Task: estimate the DFT-PBE result for Hf2ZrC2N in P3m1, trigonal (-1.2% (0001) biaxial strain).
Answer: strain along the (0001) plane normal 0.619 %

Q: What does PET-MAD-S 1.6 (machine-learned potential) give for hcp Cu in P63/mmc, hexagonal?
A: The lowest Γ-point phonon frequency excluding acoustic modes (imaginary reported as negative) is 110.1 cm^-1.

Q: What does PET-OMat-S (machine-learned potential) give for hexagonal Ni2Si (pressurized to 6 GPa)?
A: The cell volume per atom is 10.6 Å³ per atom.
Experiment gives Ni2Si (P63/mmc) at ambient pressure a volume of 10.22 Å³/atom (diffraction).

Task: estimate the MACE-MPA-0 (machine-learned potential) result for PbTiO3 in R32, rhombohedral.
Answer: cell volume per atom 13.8 Å³ per atom
Measurements on PbTiO3 (P4mm) find a volume of 12.66 Å³/atom (90 K, diffraction).

Task: estimate the DFT-PBEsol result for WGeSi in I4mm, tetragonal.
Answer: density of states N(E) averaged over approximately EF ± 0.2 eV 0.156 states/eV per atom and avg. Fermi velocity vF 5.041 10⁵ m/s

Q: What does DFT-PBEsol give for Si-XII (remark: without LO-TO splitting)?
A: The highest optical phonon frequency at Γ is 485 cm^-1.
Experimentally, Si (diamond, Fd-3m) has a highest zone-centre phonon of 15.56 THz (Raman spectroscopy).

Q: What does DFT-PBEsol give for CsCuSnN2 in P-4m2, tetragonal (remark: doubtful)?
A: The density of states N(E) averaged over approximately EF ± 0.2 eV is 0.257 states/eV per atom.

Task: estimate the HSE06@PBE result for Ge6SSe2Te3 in C2, monoclinic.
Answer: calculated electronic band gap 0.61 eV

Task: estimate the DFT-PBEsol result for Sc2Pd2Pb in P4/mbm (remark: without LO-TO splitting).
Answer: highest optical phonon frequency at Γ 237 cm^-1

Q: What does DFT (LDA) give for a sheet of La2O2Sb2Se3S (remark: doubtful)?
A: The ionisation energy is 5.05 eV.

Task: estimate the DFT-PBE result for a two-dimensional structure of MoS2 (uniaxial strain of -2% parallel to the shortest primitive vector).
Answer: elastic strain energy 4.834 meV/atom and uniaxial membrane stress (negative in compression) -2.699 N/m

Task: estimate the DFT (LDA) result for BeCd3Zn2S6 in P3m1, trigonal.
Answer: calculated smallest direct gap 1.254 eV

Q: What does PBE+D3(BJ) give for Sc2TeSe in P3m1 (-1.5% uniaxial strain along [1-100])?
A: The average transverse strain is 0.393 %.

Task: estimate the revPBE result for Zr2CSi in R-3m, rhombohedral.
Answer: cell volume per atom 16.4 Å³ per atom

Q: What does DFT (LDA) give for Hf3Si5C8 in P-4, tetragonal?
A: The ΔHf is -0.05 eV per atom.

Task: estimate the Stillinger-Weber (force field) result for ordered ZnSe0.5Te0.5 in R3m, rhombohedral.
Answer: GH 32.73 GPa, E_Hill 86.15 GPa, elastic constant C11 133.8 GPa, elastic constant C12 61.84 GPa, elastic constant C13 49.13 GPa and elastic constant C33 118.8 GPa

Task: estimate the DFT-PBE result for w-InN (-3.6% (11-20) biaxial strain).
Answer: lowest Γ-point phonon frequency excluding acoustic modes (imaginary reported as negative) 80.18 cm^-1

Q: What does GFN1-xTB (tight binding) give for BP in P-6m2 (+2% biaxial strain in the (0001) plane)?
A: The lowest Γ-point phonon frequency excluding acoustic modes (imaginary reported as negative) is -239.8 cm^-1.

Task: estimate the DFT-PBE result for Ta2NbCN2 in Pm, monoclinic (+1.5% [010] uniaxial strain).
Answer: cell volume per atom 11.9 Å³ per atom

Q: What does DFT-PBEsol give for HfZr2N3 in C2/m, monoclinic (+4.5% [100]/[010] shear strain)?
A: The mean nearest-neighbour distance is 2.229 angstrom, the shortest Hf–neighbor distance in the first coordination shell is 2.211 angstrom and the longest Hf–neighbour distance in the first coordination sphere is 2.271 angstrom.

Q: What does SCAN give for PtPb4 in P4/nbm, tetragonal (-2.25% (100) biaxial strain, out-of-plane dimension fixed)?
A: The density of states N(E) averaged over approximately EF ± 0.2 eV is 0.428 states/eV per atom.

Task: estimate the SevenNet-l3i5 (machine-learned potential) result for PdNi2Si3 in P4mm, tetragonal.
Answer: ΔHf -0.45 eV per atom

Q: What does HSE06@PBE give for Cd2MgTe3 in I-4m2, tetragonal?
A: The calculated smallest direct gap is 1.970 eV.

Q: What does DFT-r2SCAN give for ordered NiSe0.5S0.5 in P-6m2, hexagonal?
A: The ΔHf is -0.30 eV per atom.